## BaCu2As2 (I4/mmm)
r2SCAN results
formation energy: -0.6 eV/atom

## TeBr2Cl2 (C2/c)
r2SCAN+rVV10 results
formation energy: -0.6 eV/atom

## AgSn5Sb3P (R3m)
rev-vdW-DF2 results
density: 6.79 g/cm³
states at Fermi level: 0.43 per eV per atom

## Cr5B3 (I4/mcm), compare: mixture
PBEsol results
volume in PBEsol: 8.92 Å³ per atom
formation energy in PBEsol: -0.468 eV per atom
expt.: volume 9.91 Å³/atom (diffraction), formation enthalpy -248.9 kJ/mol, or -0.3225 eV/atom (tetragonal, 298 K)

## CdBe2Br6 (Pmm2)
HSE06 results
calculated band gap: 3.9 eV

## LiBiTi2O6 (P1)
r2SCAN results
net magnetic moment: 0.0 μB/atom

## Ca5Sb3H (Pnma)
HSE06 results
net magnetic moment: 0.0 μB/atom

## CsBr2Cl (P2/m)
r2SCAN+rVV10 results
volume: 36 Å³/atom

## ZrMo4Tc4 (I4/mmm)
r2SCAN results
net magnetic moment: 0.0 μB/atom

## Cu2SeS (P-4m2)
isotropic Eliashberg theory in PBEsol results
superconducting temperature by isotropic Eliashberg theory: 1.7 K

## Bi2GeO5 (Cmc21), temperature: 300
Boltzmann equation in PET-MAD, on a structure that the potential relaxed and DFT didn't results
mean lattice thermal conductivity at 300 K by the Boltzmann equation in a learned potential: 1.45 W/(m K)
lattice thermal conductivity in its best direction at 300 K by the Boltzmann equation in a learned potential: 1.89 W/(m K)
lattice thermal conductivity in its worst direction at 300 K by the Boltzmann equation in a learned potential: 1.08 W/(m K)
ratio of the best direction's lattice thermal conductivity to the worst's at 300 K by the Boltzmann equation in a learned potential: 1.74
mean lattice thermal conductivity with one isotope of each element at 300 K by the Boltzmann equation in a learned potential: 1.46 W/(m K)
mean width of the phonons, as a share of their frequency, at 300 K by the Boltzmann equation in a learned potential: 4.8 %

## Nb2BAs (P-6m2)
r2SCAN results
formation energy: -0.4 eV/atom

## MgSn3SbTe3 (Pm-3m)
r2SCAN results
density: 6.16 g/cm³
energy above competing phases: 59 meV/atom
cohesive energy: 2.94 eV/atom
states at Fermi level: 0.40 per eV per atom

## Na3PO4 (Pnma)
HSE06, on the structure from r2SCAN results
electronic permittivity in HSE06: 2.25

## LuHCl (P4/nmm)
r2SCAN+rVV10, from the optical spectrum results
plasma energy of the free electrons: 3.24 eV

## BaHgSe2 (Cmc21)
HSE06 results
calculated least direct gap: 1.61 eV
expt.: BaHgSe2 (Pmc21): band gap 1.56 eV (optical diffuse reflectance spectroscopy)

## NbNi6Te2 (I4mm)
r2SCAN results
volume: 15 Å³/atom

## ReAlSi (Cm)
r2SCAN+rVV10 results
volume: 13 Å³/atom

## Ca2BrF2 (P4/nmm)
r2SCAN results
least plasma energy over polarisations: 0.00 eV
share of sunlight that a flat surface absorbs: 71 %
plasmonic quality −ε1/ε2 at 1550 nm: 4.59
reflectance at 1550 nm: 64 %
contrast of the reflectance between polarisations at 1550 nm: 81 points

## normal spinel ZnFe2O4
derived from harmonic phonons (r2SCAN+U, with PBEsol+U's Born charges) results
harmonic heat capacity per volume at 298 K by r2SCAN+U: 2.98 MJ/(m³·K)

## BaZrSe2 (P4/mmm)
r2SCAN, from the optical spectrum results
plasma energy of the free electrons: 1.91 eV

## Rh2Te3 (P-31m)
r2SCAN results
remark: the magnetic order is undecided
largest atomic moment: 0.14 μB
magnetisation: 0.02 T
size of the spin polarisation at Fermi level: 23 %
lead of parallel spins over the best other order: 1.3 meV per magnetic atom

## BeP2O4F4 (C2)
PBE0 results
calculated band gap: 8.8 eV

## CeThN2Te (I4mm)
HSE06 results
calculated least direct gap: 1.67 eV